Simulation summary

Calculations on a sheet of Nb2Mo2O11 (R-3m, #166) (2 layers) with rVV10 yield a theoretical electronic band gap of 2.23 eV.

Calculations on TiTaMnIr (F-43m, #216) with DFT (PBEsol) (remark: without LO-TO splitting) yield an ω_max(Γ) of 243 1/cm.

With DFT (PBEsol), we obtain for the (110) surface of Ag2ClBr (I-42d) (6.4 Å film) an electron affinity of 4.28 eV.

Calculations on a neutral W vacancy (site 3 of 3) in ordered W0.75Mo0.25O2 (Cm, #8) (36-atom cell, from the pure elements) with hybrid DFT (HSE06) (remark: doubtful: it includes the strain energy of another functional's geometry) yield a ΔEf of 0.30 eV.

With hybrid DFT (HSE06), we obtain for the (010) surface of Rb2AgCl7 (C2/m) (6.9 Å film) a theoretical smallest direct gap of 1.964 eV.

With DFT (r2SCAN), we obtain for the (010) facet of HfPtSi2 (Pmn2_1, #31) (11.4 Å film) a surface energy γ of 1.80 J/m^2.

Calculations on P substituting for N in Hf3GaN2 (P63/mmc) (1 in 16) with DFT (PBEsol) yield a substitution energy of 3.00 eV.

With PET-OMat-S (machine-learned potential), we obtain for Sr3Zn2Sn2 (Immm, #71) (remark: without LO-TO splitting) an ω_max(Γ) of 188 1/cm.

Calculations on rock-salt SrO (Fm-3m) with AM05 yield a theoretical largest gap near EF of 3.245 eV and a theoretical ε(lowest unoccupied) − ε(highest occupied) of 3.245 eV. In experiments on it, the band gap is 6.0 eV (NaCl type, approximate).

With AM05, we obtain for Si incorporated on the Ag sublattice in chalcopyrite silver indium disulfide (I-42d, #122) (1 in 10) (remark: doubtful: it includes the strain energy of another functional's geometry) a substitution energy of 2.09 eV.

With DFT (PBEsol), we obtain for a neutral V vacancy in V2Ir3Zn (P4/mmm) (24-atom cell, from the pure elements) a ΔEf of 2.77 eV.

Calculations on a neutral Na antisite on the Tl site (next to 4 K, 2 Na and 6 Tl) in K8Na3Tl13 (R-3m, #166) (24-atom cell, from the pure elements) with DFT (PBEsol) yield a ΔEf of 0.50 eV.

Calculations on CoFe (Pm-3m, #221) with PET-OMat-S (machine-learned potential) yield a volume per atom of 11.5 Å3/atom. Measurements on it find a volume of 11.66 Å³/atom (diffraction).

With DFT (PBEsol), we obtain for Ni incorporated on the Cu sublattice in ScCu4In (F-43m, #216) (1 in 16) a substitution energy of -0.05 eV.

Calculations on Ca substituting for Mg (site 1 of 2) in MgBiO3 (R3) (1 in 8) with hybrid DFT (HSE06) (remark: doubtful: it includes the strain energy of another functional's geometry) yield a substitution energy of -1.06 eV.

With DFT (r2SCAN), we obtain for P incorporated on the C sublattice (site 1 of 2) in GeSiC (Cm, #8) (1 in 12) an electronic density of states near the Fermi level (within about 0.4 eV) of 0.119 states/eV per atom.

With MACE-MPA-0 (machine-learned potential), we obtain for CoPSe (cobalt phosphoselenide) (Pca2_1, #29) a minimum optical phonon frequency ω_min at the Γ point (imaginary modes negative) of 147.9 1/cm.

Calculations on C substituting for Ge (site 6 of 8) in Ge4Si3 (Cm) (1 in 24) with DD-RSH-CAM yield a theoretical largest gap near EF of 1.018 eV and a theoretical ε(lowest unoccupied) − ε(highest occupied) of 1.018 eV.

Calculations on the (010) facet of RhAsS (Pca2_1, #29) (17.3 Å film) with TASK yield an ionization energy of 4.86 eV.

Calculations on neutral interstitial F in UCaO4 (R-3m, #166) (24-atom cell, from the pure elements) with SevenNet-l3i5 (machine-learned potential) yield a ΔEf of -0.45 eV.

Calculations on Hg incorporated on the Au sublattice (site 2 of 2) in Au3Cu (Pmmn, #59) (1 in 24) with PBEsol+D3 yield an electronic density of states near the Fermi level (within about 0.4 eV) of 0.269 states/eV per atom.

Calculations on the (001) facet of TiSe2 (titanium(IV) selenide) (Fd-3m, #227) (5.0 Å film) with PBEsol+DMFT yield a largest long-lived d-shell local moment in the paramagnetic state of 0.000 μ_B and a largest instantaneous d-shell magnetic moment of 1.485 μ_B.

Calculations on Na5HCl3F (Cm, #8) with DFT (PBEsol) yield a theoretical electronic band gap of 3.86 eV.

Calculations on CdTe (cadmium(II) telluride) (Pnma, #62) with hybrid DFT (HSE06) yield a theoretical smallest direct gap of 1.701 eV. Experimentally, CdTe (cubic, F-43m) has a band gap of 1.45 eV.

Calculations on CsRbNaAs (P6_3mc, #186) with DFT (PBEsol) yield a formation energy per atom of -0.33 eV per atom.

Calculations on a neutral S vacancy (site 2 of 3) in Hf2Zr2S3Se5 (P1) (48-atom cell) with rVV10 (remark: doubtful: the moment doesn't fit the electron count, so bands are partly filled on this k-mesh) yield a theoretical ε(lowest unoccupied) − ε(highest occupied) of 0.000 eV.

Calculations on Sn substituting for Ga in Ir2ZnGa (Fm-3m) (1 in 8) with DFT (PBEsol) (remark: doubtful) yield an electronic density of states near the Fermi level (within about 0.4 eV) of 0.274 states/eV per atom.

Calculations on Si substituting for P in H3Sn2PCO3Cl2 (P-1) (1 in 4) with optB88-vdW yield a net magnetic moment of the simulation cell (spin only) of 1 μ_B and a maximum site-projected spin moment of 0.375 μ_B.

With hybrid DFT (HSE06), we obtain for Pd7CuAs2 (I4/mmm, #139) an electronic density of states near the Fermi level (within about 0.2 eV) of 0.349 states/eV per atom.

With TM, we obtain for Zr6V5BiC2 (R3m, #160) (far pair) an electronic density of states near the Fermi level (within about 0.4 eV) of 1.192 states/eV per atom.

Calculations on La2Rh2Zn (C2/c, #15) with DFT (PBEsol) yield a bulk modulus B of 92 GPa.

With SCAN+rVV10, we obtain for Si incorporated on the Ge sublattice in wurtz-stannite Ag2CdGeS4 (1 in 4) (remark: doubtful: it includes the strain energy of another functional's geometry) a substitution energy of -1.13 eV.